First-principles data

(0001) hexagonal Pt2Te surface in P63/mmc, no. 194, 4.3 Å film by mBEEF → vacuum work function 5.1 eV
rhombohedral Ta2CSb2 in R-3m, no. 166, niobium dopant on a tantalum site, 1 in 14 by r2SCAN+D3(BJ) → substitution energy -0.2 eV
hexagonal Rh6NbHf in P-6m2, no. 187, ruthenium dopant on a rhodium site (site 2 of 2), 1 in 18 by DFT-HSE06 → N(E) within ~0.4 eV of EF 0.606 states/eV per atom
Rh7Co2 in P-31m, (0001) surface, 12.8 Å film by DFT-r2SCAN (remark: not the ground state) → mean nearest-neighbour (NN) spacing 2.594 Å, separation of the film's two opposite outermost atomic planes 10.69 Å, shortest interatomic contact 2.572 Å
CaAuSb in P63mc by AM05 → volume 24 Å³ per atom [experiment: CaAuSb (P63/mmc): volume 23.85 Å³/atom (diffraction)]
orthorhombic NiAl7Cu4O16 in Cmm2, no. 35, close pair by DFT-PBEsol → N(E) within ~0.4 eV of EF 0.473 states/eV per atom, spin polarization ratio near the Fermi energy -61.59 %, total spin magnetic moment of the cell 5.997 μB, largest local magnetic moment (spin contribution) 0.602 μB
L12 Fe3Ga in Pm-3m, (311) surface, 4.3 Å film by DFT-PBEsol → vacuum work function 4.6 eV
orthorhombic CoNbSi in Pnma, no. 62 by DFT-PBEsol → volume 13 Å³ per atom
trigonal NbTa4VC6 in P3m1, no. 156 by DFT-HSE06 → N(E) within ~0.4 eV of EF 0.273 states/eV per atom
(110) tetragonal Al4RuSc5 surface in P4/mmm, no. 123, 9.3 Å film by DFT (LDA) (remark: doubtful: it includes the strain energy of another functional's geometry) → surface energy σ 1.8 J/m^2
tetragonal In2ZnPd2 in P4/mbm, no. 127 by DFT-r2SCAN → enthalpy of formation -0.5 eV per atom
monoclinic Pd3Cu3TiY in Pm, no. 6 by DFT-HSE06 → volume 15 Å³ per atom
monoclinic Mo3Nb2S7Se3 in Cm, no. 8, neutral niobium-on-molybdenum antisite defect (next to 3 S and 3 Se), 45-atom cell by GFN1-xTB (tight binding) (remark: doubtful: it relaxed to a cell whose proportions differ from the given one's by over 8%) → N(E) within ~0.4 eV of EF 0.700 states/eV per atom
Ca2IrRh3 in R-3m by DFT-r2SCAN → N(E) within ~0.4 eV of EF 0.954 states/eV per atom
(100) tetragonal Sn4CdTe5 surface in I4/m, no. 87, 9.8 Å film by MS1 → E_vac − E_VBM 4.1 eV
(10-11) trigonal Hf3Sc2N4 surface in P-3m1, no. 164, 10.8 Å film by HSE12s → vacuum work function 3.4 eV
(11-20) hexagonal CuNiLa2Ge2 surface in P-6m2, no. 187, 8.3 Å film by DFT-PBEsol → surface energy σ 1.4 J/m^2
Cu4Au5, thin film exposing the (001) face, about 7 Å thick, with Zn for the outermost Au by DFT-r2SCAN (remark: doubtful) → N(E) within ~0.2 eV of EF 0.362 states/eV per atom
CeAl2Ge2 in P-3m1, (11-20) surface, 8.5 Å film by PET-OMat-S (machine-learned potential) → surface energy σ 0.8 J/m^2
tetragonal MoSi7C8 in I-4m2, no. 119, gallium dopant on a silicon site (site 2 of 2), 1 in 14 by DFT-r2SCAN → N(E) within ~0.4 eV of EF 0.086 states/eV per atom, spin polarization ratio near the Fermi energy 96.26 %, total spin magnetic moment of the cell 3 μB, largest local magnetic moment (spin contribution) 0.891 μB
InCl3, ultrathin sheet by PET-OMat-S (machine-learned potential) → average in-plane Young's modulus of the sheet 17.71 N/m
monoclinic Ga5Mg in C2/m, no. 12, neutral interstitial boron atom, 36-atom cell, Mg-rich by DFT-PBEsol → E_f 1.4 eV
(010) monoclinic Sr2ZnPBi surface in P21/m, no. 11, 4.5 Å film by N12 → computed band gap 1.1 eV
trigonal Al2Nb4CN in P-3m1, no. 164 by DFT-PBEsol → N(E) within ~0.4 eV of EF 0.399 states/eV per atom
orthorhombic CuGeO3 in Pmma, no. 51, cobalt dopant on a germanium site, 1 in 6 by DFT-HSE06 (remark: not the ground state; doubtful) → computed largest spacing between adjacent energy levels near the Fermi level 1.118 eV, computed occupied-unoccupied gap 0.854 eV, total spin magnetic moment of the cell 3 μB, largest local magnetic moment (spin contribution) 3.088 μB [experiment: undoped CuGeO3 (Pmma): optical gap 3.5 eV (roughly, at an unstated temperature, from the absorption edge)]
(001) orthorhombic MnSbSe2Br surface in Pnma, no. 62, 12.7 Å film by DFT (LDA) (remark: not the ground state; doubtful: it includes the strain energy of another functional's geometry) → surface energy σ 0.4 J/m^2
(11-20) trigonal NiCo2Rh surface in P3m1, no. 156, 5.1 Å film by DFT-HSE06 → N(E) within ~0.2 eV of EF 0.322 states/eV per atom, spin polarization ratio near the Fermi energy -14.77 %, largest local magnetic moment (spin contribution) 2.218 μB
monoclinic InSc3Y2N6 in Pm, no. 6, neutral indium-on-scandium antisite defect (site 2 of 3), 24-atom cell by r2SCANh → computed largest spacing between adjacent energy levels near the Fermi level 1.841 eV, computed occupied-unoccupied gap 1.841 eV
tetragonal Al4CuIr5 in P4/mmm, no. 123 by DFT-r2SCAN → unit-cell parameter a 2.985 Å, c 14.92 Å, crystal density 14.15 g/cm³, mean nearest-neighbour (NN) spacing 2.555 Å, shortest interatomic contact 2.524 Å
hcp Al in P63/mmc, Co substituting for Al, 1 in 36 by DFT-PBEsol → substitution energy -0.4 eV
(11-20) trigonal ZrHf2SiC4 surface in P3m1, no. 156, 7.0 Å film by DFT-HSE06 → electron affinity (EA) 2.4 eV
trigonal SnO2 in P-3m1, no. 164 by optB88-vdW (remark: doubtful) → direction-averaged hole mass mh (harmonic mean) 1.348 m_0